Simulation summary

La3CaAu intermetallic (Pm-3m, #221) by MACE-MPA-0 (machine-learned potential) → V/N 41 Å³/atom
Cu2ZnSiS2Te2 (C2, #5), ε_biax = +0.75% in the (001) plane by r²SCAN → V/N 22 Å³/atom
HfCuSn intermetallic (P6_3mc, #186), uniaxially strained by +1% along [1-100] by GGA-PBEsol (remark: without LO-TO splitting) → highest Γ-point phonon frequency 213 1/cm
AgBi3O6 (silver bismuth oxide) (P2/m, #10) by HSE → ΔHf -0.8 eV/atom
Al2PSb (Pmc2_1, #26), uniaxially strained by +2.4% along [001], zero transverse strain by HSE → calculated lowest direct bandgap 1.479 eV
VZr2 intermetallic (P6/mmm, #191) by r²SCAN+D3(BJ)-ATM → ΔHf 0.2 eV/atom
KNa2POS3 (Cm, #8), at p = 0.5 GPa by HSE → V/N 22 Å³/atom
MgCd2S3 (magnesium cadmium sulfide) (P-3m1, #164), ε_biax = -0.5% in the (0001) plane by GGA-PBEsol → wavenumber of the lowest-lying optical phonon at the Brillouin zone centre (negative if imaginary) 79.29 1/cm, lattice thermal conductivity (κxx + κyy + κzz)/3 at 300 K 2.300 W/(m K), lattice thermal conductivity perpendicular to the c axis at 300 K 2.370 W/(m K), lattice contribution to the c-axis thermal conductivity at 300 K 2.160 W/(m K), lattice thermal conductivity (κxx + κyy + κzz)/3 at 300 K with one isotope per element 2.309 W/(m K)
Mo3Co3Al2 intermetallic (R32, #155) by EAM (force field) → wavenumber of the lowest-lying optical phonon at the Brillouin zone centre (negative if imaginary) 87.90 1/cm
NbVO5 (niobium vanadium oxide) (P2_1/m, #11) by SCAN+rVV10 (remark: doubtful: the cell isn't fully relaxed) → mh* (harmonic average over directions) 2.233 m₀, excess enthalpy over a mechanical mixture of P21/m V2O5 and P21/m Nb2O5 33.17 meV atom⁻¹
V2Ga intermetallic (I4/mmm, #139), in the unit cell of V2Al by r²SCAN → electron-phonon resistivity at 300 K 29 μΩ-cm
Cs2AgRhH6 (cesium silver rhodium hydride) (P-3m1, #164) by WC → ΔHf -0.4 eV/atom
Ta3Pd intermetallic (Pm-3n, #223) by MACE-MPA-0 (machine-learned potential) → wavenumber of the lowest-lying optical phonon at the Brillouin zone centre (negative if imaginary) 79.26 1/cm
magnesium sulfide (MgS) (R3m, #160) by r²SCAN → V/N 23 Å³/atom [experimental value: MgS (Fm-3m): volume = 17.61 Å³/atom (diffraction)]
AlB2N3 (Cm, #8), at p = 12 GPa by rev-vdW-DF2 → V/N 8 Å³/atom
Zr3Al (Pmmn) by r²SCAN → electron-phonon resistivity at 300 K 97 μΩ-cm [experimental value: Zr3Al (Pm-3m): resistivity = 93 μΩ cm (293 K)]
chromium disulfide (CrS2) (Pa-3, #205) by GGA-PBEsol → density of states within about 0.4 eV of the Fermi energy 0.319 states/eV per atom, spin polarization ratio near the Fermi energy -80.27 %, highest spin moment of any atom 2.183 μB
Si3Ge3N8 (R-3m) by HSE → calculated Eg 3.0 eV
Cd2AsCl (I-42d) by PET-OMAD-S (machine-learned potential) → wavenumber of the lowest-lying optical phonon at the Brillouin zone centre (negative if imaginary) 25.06 1/cm
LaPdO4 (lanthanum palladium oxide) (P-1, #2) by optB88-vdW → density of states within about 0.2 eV of the Fermi energy 0.634 states/eV per atom
Ga5PAs4 (I-4m2, #119), ε_biax = -0.8% in the (001) plane by TM (remark: doubtful: the cell may not be fully relaxed) → strain energy per atom -0.872 meV atom⁻¹, half-trace of the in-plane stress tensor (compression negative) -0.943 GPa
Be2CdZnTe4 (P3m1) by r²SCAN → V/N 27 Å³/atom
Rb2YScSe4 (rubidium yttrium scandium selenide) (P2/m, #10), uniaxially strained by +1.2% along [001] by evGW@r²SCAN → calculated Eg 3.8 eV
Au3Mn2 intermetallic (I4/mmm, #139) by MVS (remark: not the ground state) → density of states within about 0.2 eV of the Fermi energy 0.313 states/eV per atom, spin polarization ratio near the Fermi energy -15.29 %, highest spin moment of any atom 4.119 μB
In7AlSb8 (indium aluminum antimonide) (F-43m, #216) by r²SCAN → calculated Eg 0.3 eV
coloradoite (mercury telluride), uniaxially strained by +1% along [111] by HSEsol → V/N 34 Å³/atom [experimental value: unstrained HgTe (F-43m): volume = 33.70 Å³/atom (diffraction)]
InGa4PBi4 (R3m) by HSE → calculated Eg 0.0 eV
Y2ZnNi3 intermetallic (R-3m, #166) by TM → V/N 16 Å³/atom
Ca4GeAs (P4/mmm, #123), in the unit cell of Ca4SnAs by GGA-PBEsol → electron-phonon resistivity at 300 K 40 μΩ-cm
Na3LiZr2Se6 (sodium lithium zirconium selenide) (C2/m, #12) by LDA (remark: doubtful: it includes the strain energy of another functional's geometry) → ΔHf -1.3 eV/atom
CsKIn2O2 (Cm), +1.2% shear strain between [001] and [010] by GGA-PBEsol → strain energy per atom 0.194 meV atom⁻¹, τ 0.206 GPa
Zn2InGa3O8 (zinc indium gallium oxide) (R-3m, #166) by PET-OMAD-S (machine-learned potential) → G_VRH 69.23 GPa, Young's modulus (Voigt–Reuss–Hill average) 182.7 GPa, C11 272.9 GPa, C12 116.4 GPa, C13 106.8 GPa, C33 315.4 GPa